crystal; space group; system; expt.; method; remark; result
Ba3ZnNb2O9 (barium zinc niobate); P-3m1; -; -; DD-r2SCANH with spin-orbit coupling; -; computed band gap 5.1 eV
Sc2Mg2N; P-3m1; -; -; DFT (r2SCAN); -; "ρ_calc 2.70 g/cm³; E_compound − E_competing phases 35 meV per atom; cohesive energy 4.12 eV per atom; DOS at the Fermi level 0.61 per eV per atom"
Au7CdAl2; P21; (100) surface; -; DFT (r2SCAN); -; specific surface energy 0.8 J/m^2
Ruddlesden–Popper Sr3Ti2O7; I4/mmm; (110) surface; -; r2SCAN+rVV10; -; specific surface energy 1.3 J/m^2
UPt3; P63/mmc; -; -; DFT (r2SCAN); -; net magnetization 0.5 μ_B/atom
perovskite lanthanum yttrium oxide; -; -; -; r2SCAN+rVV10; -; formation enthalpy -3.8 eV per atom
LuCo4In; F-43m; -; saturation moment per atom = 0.5717 μB (single crystal, 5 K, SQUID magnetometry); DFT (r2SCAN); -; net magnetization 1.1 μ_B/atom
ZrNb4; C2/m; -; -; DFT (r2SCAN); -; "ρ_calc 8.13 g/cm³; E_compound − E_competing phases 64 meV per atom; cohesive energy 6.22 eV per atom; DOS at the Fermi level 1.49 per eV per atom"
SrMg6Al2; R-3m; (01-12) surface; -; r2SCAN+rVV10; -; work function φ 3.3 eV
(1 1 2) Ca4As2Se surface; I-42d; -; -; DFT (r2SCAN); may be polar; specific surface energy 0.8 J/m^2
DyCoCd; Cmcm; -; -; DFT (r2SCAN); -; formation enthalpy -0.3 eV per atom
Li5InSe4; Pmmn; -; -; r2SCAN+rVV10; -; net magnetization 0.0 μ_B/atom
(0 0 1) W2AlSi3 surface; P4mm; -; -; the study of adsorption in HSE06+D4 (starting from r2SCAN's structures); -; ΔE_O* (HSE06+D4) -1.26 eV
Sc5C; R-3m; -; -; DFT (r2SCAN); -; bulk modulus 68 GPa
Hf11N12; P-1; -; -; r2SCAN+rVV10; -; "ρ_calc 12.96 g/cm³; E_compound − E_competing phases -1 meV per atom; cohesive energy 7.69 eV per atom; DOS at the Fermi level 0.21 per eV per atom"
Sr3Cu4Ge4; Immm; -; -; DFT (r2SCAN); -; net magnetization 0.0 μ_B/atom
C40 VSi2; P6422; -; formation enthalpy = -125.52 kJ/mol (298 K); revTPSS; -; formation enthalpy -0.6 eV per atom
Mg4CdFe3P16O48; P-1; -; -; r2SCAN+U; -; "ρ_calc 3.10 g/cm³; E_compound − E_competing phases 4 meV per atom"
Bi2Ge3O9; P63/m; Pb dopant on a Bi site; -; the study of a defect (r2SCAN, along one configuration coordinate); -; "full width at half maximum of the defect emission at 300 K 0.55 eV; defect Huang-Rhys factor S 13.0"
Na2P2S6; P21/m; -; -; hybrid DFT (HSE06); -; computed band gap 3.2 eV
Th6MnTl2; P-62m; -; -; DFT (r2SCAN); -; "shear modulus 26 GPa; elastic modulus (E) 68 GPa"
CaMgS2; R-3m; -; -; r2SCAN+U, scaled to measurement; -; r2SCAN+U-derived photon energy of Mn(II) emission 1.96 eV
TiSnO4; Cmmm; -; -; DD-RSH-CAM with spin-orbit coupling; -; computed band gap 4.5 eV
Hf2Co2Zn; P4/mbm; -; -; DFT (r2SCAN); -; "ρ_calc 11.42 g/cm³; E_compound − E_competing phases 116 meV per atom; cohesive energy 4.96 eV per atom; DOS at the Fermi level 0.56 per eV per atom"
Hg8Cd7NbTe8S8; P1; -; -; r2SCAN+rVV10; the magnetic order is undecided; "maximum magnetic moment on an individual atom 1.15 μ_B; magnetic polarization J 0.00 T; magnitude of the spin polarisation of the Fermi-level density of states 0.00 %; magnetic energy difference ΔE = E_other − E_FM (lowest-energy other order) -1 meV per magnetic atom"
Ca2NiO3Br; P4/nmm; -; -; r2SCAN+U+rVV10; -; volume per atom 15 Å³/atom
K4Hf5O12; P-3m1; -; -; hybrid DFT (HSE06); -; volume per atom 14 Å³/atom
BaAl5; P6/mmm; -; -; r2SCAN+rVV10; -; "ρ_calc 3.49 g/cm³; E_compound − E_competing phases 74 meV per atom; cohesive energy 3.65 eV per atom; DOS at the Fermi level 0.40 per eV per atom"
(1 1 0) Cs12ScIr3F28 surface; Immm; -; -; DFT (r2SCAN); -; specific surface energy 0.2 J/m^2
Er3CuAl3Ge2; P-62m; -; -; DFT-PBEsol; -; formation enthalpy -0.7 eV per atom
Hf3Zr2Al2Si2; P21/c; -; -; DFT (r2SCAN); -; "ρ_calc 8.04 g/cm³; cohesive energy 5.88 eV per atom; DOS at the Fermi level 0.701 per eV per atom"
LiSrN; P42/mmc; -; -; evGW0 from r2SCAN; -; minimum direct band gap (evGW0) 1.85 eV